PET-OMat-S+D3(BJ) (machine-learned potential) gives Cd2Mg2S3Se (space group No. 160) a K0 of 56 GPa.
PET-OMat-S+D3(BJ) (machine-learned potential) gives KAg2PS4 (space group No. 121) a volume per atom of 21.8 Å^3/atom. As measured, it has a volume of 22.56 Å³/atom (diffraction).
r²SCAN predicts that AgInSn (space group No. 186) has a volume per atom of 24.4 Å^3/atom.
r2SCAN+D3(BJ)-ATM predicts that Ti2MoC2Si (space group P-6m2) has an E_form of -0.75 eV per atom.
HISS gives silicon phosphide (space group No. 107) (lattice parameters set to GeP values) a calculated bandgap of 0.00 eV. As measured, unstrained SiP (Cmc21) has a band gap of 1.71 eV.
PBEsol predicts that IrIn2 (space group No. 225) has a volume per atom of 21.1 Å^3/atom.
MACE-MPA-0+D3(BJ) (machine-learned potential) predicts that Y2ScCu3O6 (space group No. 12) has an E_form of -2.48 eV per atom.
LDA gives Li2Al2Se3Te (space group C2) a hole effective mass (harmonic mean over directions) of 0.517 mₑ.